According to PET-MAD-S 1.6 (machine-learned potential), Cs4Mg2Zn2As3P (Fmm2) has a volume of 29 Å³/atom.
At the r²SCAN+D3(BJ) level, In2CuAgTe4 (I-42m, no. 121) (+2% (001) biaxial strain) shows a volume of 32 Å³/atom.
According to LDA, 3R-NbSe2 has a volume of 21 Å³/atom. In experiments on it, the volume is 21.62 Å³/atom (diffraction).
At the r²SCAN+D3(BJ) level, CCl4 (I-42m, no. 121) shows a volume of 25 Å³/atom.
At the r²SCAN+SOC level, RbPSSe2 (Immm, no. 71) shows a volume of 31 Å³/atom.
At the LDA level, Cu2CaSe2 (P-3m1, no. 164) shows a volume of 18 Å³/atom.
At the CAM-B3LYP level, TlIrZrMg (F-43m, no. 216) shows a volume of 18 Å³/atom.
At the SOGGA level, LaSrO4 (Cm, no. 8) (+1.5% (100) biaxial strain) shows a volume of 16 Å³/atom.
At the r²SCAN level, NbYO4 (C2/m, no. 12) shows a volume of 15 Å³/atom. Experiment gives NbYO4 (C2/c) a volume of 12.22 Å³/atom (diffraction).
At the PBEsol level, Al3NiRu2 (P-3m1, no. 164) (P = 5 GPa) shows a volume of 12 Å³/atom.
According to mBEEF, HgF2 (Fm-3m, no. 225) has a volume of 15 Å³/atom. Experimentally, HgF2 (Fm-3m) has a volume of 14.17 Å³/atom (diffraction).
At the PBEsol level, ordered Mg0.5Zn0.5O (Pmmn, no. 59) (P = 4 GPa) shows a volume of 9 Å³/atom.
According to PET-OMAD-S (machine-learned potential), InZnAgPd (F-43m, no. 216) has a volume of 16 Å³/atom.
At the r²SCAN level, Al2Ni3Co (P2/m, no. 10) (remark: doubtful) shows a volume of 11 Å³/atom.
According to MS2, InIrNb (P-62m, no. 189) has a volume of 17 Å³/atom.
According to SevenNet-0+D3(BJ) (machine-learned potential), ZnSr2Te2F2 (P-4m2, no. 115) (+1.2% (100) biaxial strain) has a volume of 24 Å³/atom.
At the PBEsol level, BiBa2SbO6 (R-3, no. 148) shows a volume of 16 Å³/atom. In the lab, BiBa2SbO6 (R-3) shows a volume of 15.66 Å³/atom (diffraction).
At the HSEsol level, Ni2TaZr3 (Fmm2, no. 42) shows a volume of 17 Å³/atom.
According to HSE06, Al4N3Sb (Cm, no. 8) has a volume of 15 Å³/atom.
According to optPBE-vdW, Pt2Ge (P63/mmc, no. 194) has a volume of 16 Å³/atom.
According to vdW-DF2, GaAgSc (P-6m2, no. 187) has a volume of 20 Å³/atom.
At the SG4 level, Cu2RhMg (I4/mmm, no. 139) shows a volume of 13 Å³/atom.
According to WC, Sr2SiF8 (C2/m, no. 12) (+3% uniaxial strain parallel to [001]) has a volume of 14 Å³/atom.
According to PET-MAD-S 1.6 (machine-learned potential), Ag2SrP4 (I4/mmm, no. 139) has a volume of 22 Å³/atom.
At the r²SCAN+SOC level, Nb4Hf (C2/m, no. 12) shows a volume of 19 Å³/atom.
According to WC, Mg2Nb2S7 (C2/m) has a volume of 24 Å³/atom.
According to PBEsol, RhScGe (P-62m, no. 189) has a volume of 16 Å³/atom.
At the optB88-vdW level, Pd2PtMg (P4/mmm, no. 123) shows a volume of 16 Å³/atom.
At the optB88-vdW level, Co2FeAl (Fm-3m) (+1.5% uniaxial strain along [111]) shows a volume of 12 Å³/atom.
According to LDA, SnAuBa (P-6m2, no. 187) has a volume of 28 Å³/atom.
At the r²SCAN+D3(BJ) level, Ge3H12GaN (R3m) shows a volume of 12 Å³/atom.
At the r²SCAN level, AgPN2 (I-42d, no. 122) shows a volume of 11 Å³/atom.